Simulation summary

According to r2SCANh, Zn8PbGe3Si4P16 (space group I-4) has a formation energy per atom of -0.3 eV per atom.

At the r2SCAN level, Pt2Al3 (space group P-3m1) shows a compression modulus of 169 GPa.

According to r2SCAN, Ba2Ru3O8 (space group C2/m) has a crystal density of 6.03 g cm⁻³, an energy relative to competing phases of 67 meV/atom and a cohesive energy per atom of 5.30 eV per atom.

According to r2SCAN, Er2Pd3In (space group P-3m1) has a formation energy per atom of -0.9 eV per atom.

At the RPBE level, a (2 1 0)-oriented surface of CaPtIn (space group Pnma) shows a ΔE_H (RPBE) of -0.15 eV, a RPBE-calculated adsorption energy E_ads for OH of -0.83 eV and an energy of adsorption of H minus that of OH using the Hammer–Hansen–Nørskov revised PBE (RPBE) functional of 0.68 eV.

At the r2SCAN+rVV10 level, orthorhombic potassium metaniobate (face: (1 0 0)) shows a γ_(100) for the most stable termination of 1.29 J/m².

According to LDA, L12 Pt3Sn has a formation energy per atom of -0.4 eV per atom. Experiment gives it a formation enthalpy of -200 kJ/mol (give or take 0.022, at 298 K, by direct calorimetry).

According to r2SCAN+rVV10, Re4As6Se3 (space group R3m) has a V/N of 19 Å³ per atom.

At the RPBE level, the (105) surface of alpha-ThSi2-type LaGe2 (space group I41/amd) shows a ΔE_H (RPBE) of 0.09 eV.

At the r2SCAN level, Sc5Sb4S (space group I4/mmm) shows a V/N of 24 Å³ per atom.

At the r2SCAN level, V12Al3C8 (space group P63/mcm) shows a formation energy per atom of -0.6 eV per atom.

According to an optimally tuned hybrid (PBE-based), β-Zn2V2O7 (space group C2/m) has an optimally tuned short-range exact-exchange fraction of 20.4 % and a spread of the Wannier function used for tuning of 1.00 Å².

According to r2SCAN, a (1 1 1)-oriented surface of LiMgCuAl (space group F-43m) has a surface energy per unit area of 1.0 J/m².

According to HSE06, Cs2PbO2 (space group P-1) has a computed min. direct gap of 2.69 eV.

At the r2SCAN level, Sc2BiSe (space group R-3m) shows a net magnetic moment μ of 0.0 Bohr magnetons per atom.

According to r2SCAN, Y13Co2 (space group C2/m) has a V/N of 30 Å³ per atom.

According to r2SCAN, a (1 0 1)-oriented surface of magnesium metaborate (MgB2O4) (space group Pbcn) has a surface energy per unit area of 0.6 J/m².

At the r2SCAN+rVV10 level, ordered CdTe0.75S0.25 (space group P-4m2) shows a crystal density of 5.62 g cm⁻³, an energy relative to competing phases of 24 meV/atom and a cohesive energy per atom of 2.55 eV per atom.

At the HSE06 level, SmAgZnP2 (space group P2/m) (remark: 4f levels left out) shows a computed min. direct gap of 0.76 eV.

According to r2SCAN, Rh4Ga13 (space group C2/m) has a V/N of 16 Å³ per atom.

According to r2SCAN, Ti10VBi5 (space group I422) has a shear modulus of elasticity of 52 GPa and a Young's modulus (Y) of 132 GPa.

According to PBEsol+U+V, CaV4O8 (space group C2/m) (element: V) has an average Hubbard interaction ⟨U⟩ by the linear-response (LR) method of 6.08 eV, a metal–ligand Hubbard ⟨V⟩ (LR) of 1.04 eV and a fraction of d character at the top of the valence band in PBEsol+U+V of 42 %.

According to r2SCAN, CeTiGe (space group P4/nmm) has a formation energy per atom of -0.7 eV per atom.

At the HSE06 level, Cu4ZnGe2S7 (space group Cc) shows a computed VBM–CBM gap of 1.7 eV.

At the r2SCANh level, ordered Mg2.5Zn0.5N2 (space group Pmmn) shows a net magnetic moment μ of 0.0 Bohr magnetons per atom.

According to r2SCAN, LiCuP (space group P4/nmm) has a compression modulus of 66 GPa.

According to LDA, NaCl-type lanthanum monoantimonide has a V/N of 33 Å³ per atom. In the lab, it shows a volume of 34.17 Å³/atom (diffraction).

According to r2SCAN, Ti2MoB6 (space group P6/mmm) has a formation energy per atom of -0.9 eV per atom.

At the r2SCAN level, Na3Mg2SbS6 (space group C2/m) shows a crystal density of 2.97 g cm⁻³, an energy relative to competing phases of -12 meV/atom and a cohesive energy per atom of 3.44 eV per atom.

According to r2SCAN+rVV10, ZnAlBiTe (space group R3m) has a crystal density of 5.93 g cm⁻³ and a cohesive energy per atom of 2.85 eV per atom.

At the r2SCAN with spin-orbit coupling level, zinc blende ZnTe shows a valley splitting at the valence band maximum (r2SCAN) of 0.000 meV.

According to r2SCAN, a (10-17)-oriented surface of ZnAl (space group R-3m) has a surface energy per unit area of 0.8 J/m².